Simulation summary

compound  symmetry  theory  remark  result  experiment
LaCuHf2O6  P4/mmm  CHGNet 0.3.0 (machine-learned potential)  -  elastic constant C44 20.61 GPa; Poisson's ratio (Hill average) 0.386; longitudinal speed of sound in a polycrystal 5.405 km/s; transverse speed of sound in a polycrystal 2.328 km/s; elastic Debye temperature 327.3 K  -
Mg4S9Ta2  P-3c1, trigonal  MACE-MPA-0 (machine-learned potential)  -  elastic constant C44 10.08 GPa; Poisson's ratio (Hill average) 0.388; longitudinal speed of sound in a polycrystal 4.627 km/s; transverse speed of sound in a polycrystal 1.983 km/s; elastic Debye temperature 244.3 K  -
InGa3B2P6  P-4m2  PET-OMAD-S (machine-learned potential)  -  elastic constant C44 61.23 GPa; Poisson's ratio (Hill average) 0.266; Vickers hardness (empirical estimate) 8.197 GPa; longitudinal speed of sound in a polycrystal 6.386 km/s; transverse speed of sound in a polycrystal 3.607 km/s; elastic Debye temperature 458.9 K  -
Al2MgN2  R-3m, rhombohedral  MACE-MPA-0 (machine-learned potential)  -  elastic constant C44 34.94 GPa; Poisson's ratio (Hill average) 0.296; longitudinal speed of sound in a polycrystal 9.022 km/s; transverse speed of sound in a polycrystal 4.853 km/s; elastic Debye temperature 720.1 K  -
ferroelectric LiTaO3  R3c  SevenNet-l3i5 (machine-learned potential)  -  elastic constant C44 67.93 GPa  C44 94.3 GPa (trigonal, single crystal, 293 K, ultrasonic)
BaBi2HgSr  P3m1, trigonal  PET-OMAD-S (machine-learned potential)  -  elastic constant C44 20.25 GPa  -
MoOsTa2  Fm-3m, cubic  DFT-PBE  -  elastic constant C44 113.5 GPa; Poisson's ratio (Hill average) 0.284; longitudinal speed of sound in a polycrystal 5.213 km/s; transverse speed of sound in a polycrystal 2.865 km/s; elastic Debye temperature 374.1 K  -
W6PtAl  P-4m2  PET-OMat-S (machine-learned potential)  -  elastic constant C44 72.85 GPa  -
BaO6SrZr2  Amm2, orthorhombic  rigid-ion Morse (force field)  doubtful  elastic constant C44 75.59 GPa; Poisson's ratio (Hill average) 0.263; longitudinal speed of sound in a polycrystal 7.429 km/s; transverse speed of sound in a polycrystal 4.212 km/s; elastic Debye temperature 570.8 K  -
Re3P  I-42m  MACE-MPA-0 (machine-learned potential)  -  elastic constant C44 99.70 GPa; Poisson's ratio (Hill average) 0.377; longitudinal speed of sound in a polycrystal 5.373 km/s; transverse speed of sound in a polycrystal 2.386 km/s; elastic Debye temperature 332.7 K  -
Al4As3Sb  P3m1, trigonal  SevenNet-l3i5+D3(BJ) (machine-learned potential)  -  elastic constant C44 22.72 GPa; Poisson's ratio (Hill average) 0.319; Vickers hardness (empirical estimate) 3.991 GPa; longitudinal speed of sound in a polycrystal 5.063 km/s; transverse speed of sound in a polycrystal 2.611 km/s; elastic Debye temperature 300.4 K  -
CdMn2Ni  P4/mmm, tetragonal  PET-OMat-S (machine-learned potential)  -  elastic constant C44 71.14 GPa; Poisson's ratio (Hill average) 0.303; longitudinal speed of sound in a polycrystal 4.415 km/s; transverse speed of sound in a polycrystal 2.345 km/s; elastic Debye temperature 317.4 K  -
NiRhRu  I4mm, tetragonal  PET-OMat-S (machine-learned potential)  -  elastic constant C44 166.8 GPa; Poisson's ratio (Hill average) 0.271; longitudinal speed of sound in a polycrystal 6.085 km/s; transverse speed of sound in a polycrystal 3.411 km/s; elastic Debye temperature 481.3 K  -
HfN3VZr  P-3m1, trigonal  MACE-MPA-0 (machine-learned potential)  -  elastic constant C44 126.5 GPa; Poisson's ratio (Hill average) 0.304; longitudinal speed of sound in a polycrystal 6.622 km/s; transverse speed of sound in a polycrystal 3.513 km/s; elastic Debye temperature 527.4 K  -
alpha-elemental tantalum  -  vdW-DF-cx  -  elastic constant C44 77.87 GPa; Poisson's ratio (Hill average) 0.348; longitudinal speed of sound in a polycrystal 4.252 km/s; transverse speed of sound in a polycrystal 2.050 km/s; elastic Debye temperature 262.8 K  C44 81.8 GPa (single crystal, 298 K), Poisson's ratio 0.35 (body-centered cubic), longitudinal speed of sound 4.15 km/s (ultrasonic), transverse speed of sound 2036 m/s (293 K), Debye temperature 246 K (compiled low-temperature limit)
LiNb2O6Rb  R3, rhombohedral  MACE-MPA-0+D3(BJ) (machine-learned potential)  -  elastic constant C44 11.46 GPa; Poisson's ratio (Hill average) 0.266; longitudinal speed of sound in a polycrystal 4.112 km/s; transverse speed of sound in a polycrystal 2.324 km/s; elastic Debye temperature 304.8 K  -
Mg5Cd2O7  I4/mmm  SevenNet-0 (machine-learned potential)  -  elastic constant C44 68.53 GPa  -
Ga3SbPAs  P3m1  DFT-PBE  doubtful  elastic constant C44 32.52 GPa; Poisson's ratio (Hill average) 0.247; Vickers hardness (empirical estimate) 5.258 GPa; longitudinal speed of sound in a polycrystal 4.606 km/s; transverse speed of sound in a polycrystal 2.671 km/s; elastic Debye temperature 302.8 K  -
face-centered cubic elemental ruthenium  -  DFT (LDA)  -  elastic constant C44 275.0 GPa; Poisson's ratio (Hill average) 0.260; longitudinal speed of sound in a polycrystal 7.080 km/s; transverse speed of sound in a polycrystal 4.035 km/s; elastic Debye temperature 565.1 K  Ru (P63/mmc): longitudinal speed of sound 6530 m/s; Ru (hcp, P63/mmc): Poisson's ratio 0.25, transverse speed of sound 3740 m/s; Ru (hexagonal, P63/mmc): Debye temperature 600 K
HgSTeZn  P3m1, trigonal  revPBE  -  elastic constant C44 14.55 GPa; Poisson's ratio (Hill average) 0.331; longitudinal speed of sound in a polycrystal 3.334 km/s; transverse speed of sound in a polycrystal 1.676 km/s; elastic Debye temperature 181.0 K  -
Al2NP  P3m1, trigonal  PET-MAD-S 1.6 (machine-learned potential)  -  elastic constant C44 61.67 GPa; Poisson's ratio (Hill average) 0.268; Vickers hardness (empirical estimate) 10.15 GPa; longitudinal speed of sound in a polycrystal 8.772 km/s; transverse speed of sound in a polycrystal 4.939 km/s; elastic Debye temperature 664.9 K  -
Cd3SeTe2  P3m1, trigonal  PET-OMAD-S (machine-learned potential)  -  elastic constant C44 12.17 GPa; Poisson's ratio (Hill average) 0.353; longitudinal speed of sound in a polycrystal 3.285 km/s; transverse speed of sound in a polycrystal 1.565 km/s; elastic Debye temperature 164.8 K  -
rhombohedral elemental antimony  R-3m, rhombohedral  PET-OMAD-S (machine-learned potential)  -  elastic constant C44 31.48 GPa  C44 39.5 GPa (α-As type)
Cd2S3Sn2Te  P3m1, trigonal  PET-OMat-S (machine-learned potential)  -  elastic constant C44 8.66 GPa  -
B3Al3N5P  P3m1  PET-OMat-S (machine-learned potential)  -  elastic constant C44 78.44 GPa  -
Ge2HfO8Zr  I-4m2, tetragonal  SevenNet-0+D3(BJ) (machine-learned potential)  -  elastic constant C44 73.17 GPa; Poisson's ratio (Hill average) 0.321; longitudinal speed of sound in a polycrystal 6.966 km/s; transverse speed of sound in a polycrystal 3.576 km/s; elastic Debye temperature 522.7 K  -
AgAlOSe  R3m, rhombohedral  SevenNet-0 (machine-learned potential)  -  elastic constant C44 4.67 GPa; Poisson's ratio (Hill average) 0.360  -
Ir5Pt3Si4  P3m1, trigonal  MACE-MPA-0 (machine-learned potential)  -  elastic constant C44 101.5 GPa; Poisson's ratio (Hill average) 0.353; longitudinal speed of sound in a polycrystal 4.248 km/s; transverse speed of sound in a polycrystal 2.022 km/s; elastic Debye temperature 274.6 K  -
CuN2NaV  P-4m2, tetragonal  PET-OMat-S (machine-learned potential)  -  elastic constant C44 10.07 GPa; Poisson's ratio (Hill average) 0.313  -
Ca2O6TiZr  P4/mmm, tetragonal  SevenNet-0 (machine-learned potential)  -  elastic constant C44 72.13 GPa  -
Ag3Co2Cu11  P3m1, trigonal  MACE-MPA-0 (machine-learned potential)  -  elastic constant C44 35.53 GPa  -
AgSrZn2  P4/mmm, tetragonal  PET-OMat-S (machine-learned potential)  -  elastic constant C44 20.75 GPa; Poisson's ratio (Hill average) 0.272  -